Simulation summary

compound & space group & experiment & functional & cell parameter along the c axis [Å] \\
\hline
zircon-type yttrium chromate(V) & - & a = 7.112, c = 6.251 Å (diffraction) & DFT (r2SCAN) & 6.245 \\
wurtzite aluminum nitride & P6$_{3}$mc & a = 3.112, c = 4.982 Å (wurtzite) & hybrid DFT (HSE06) & 4.964 \\
CuAl2-type Zr$_{2}$Ni & - & a = 6.425, c = 5.299 Å (tetragonal, X-ray diffraction) & DFT (r2SCAN) & 5.242 \\
thallium selenoiodide & P4/mnc & a = 9.18, c = 9.68 Å & DFT (r2SCAN) & 9.845 \\
RbSc(SeO$_{3}$)$_{2}$ & P6$_{3}$mc & a = 5.593, c = 12.233 Å (298 K, diffraction) & DFT (r2SCAN) & 12.270 \\
ferberite (FeWO4) & P2/c & a = 4.742, b = 5.722, c = 4.971 Å (synchrotron powder XRD, on the paper's own axes) & DFT (PBE) & 4.975 \\
delafossite AgInO2 & R-3m & a = 3.277, c = 18.887 Å (3-layer polytype, powder XRD) & DFT (r2SCAN) & 18.940 \\
rhombohedral Sb2Te3 & R-3m & a = 4.25, c = 30.3 Å (tetradymite, 298 K) & DFT (r2SCAN) & 32.358 \\
YFe$_{3}$ & R$\bar{3}$m & a = 5.133, c = 24.6 Å (PuNi3 type) & DFT (r2SCAN) & 24.361 \\
β-GaS & P63/mmc & a = 3.587, c = 15.504 Å (2H hexagonal (beta), X-ray diffraction) & DFT (r2SCAN) & 16.071 \\
palladosilicide (palladium silicide) & - & a = 6.49, c = 3.45 Å (C22 type) & DFT (PBE) & 3.528 \\
AlB2-type HfB2 & P6/mmm & a = 3.142, c = 3.476 Å (hexagonal) & DFT (PBEsol) & 3.455 \\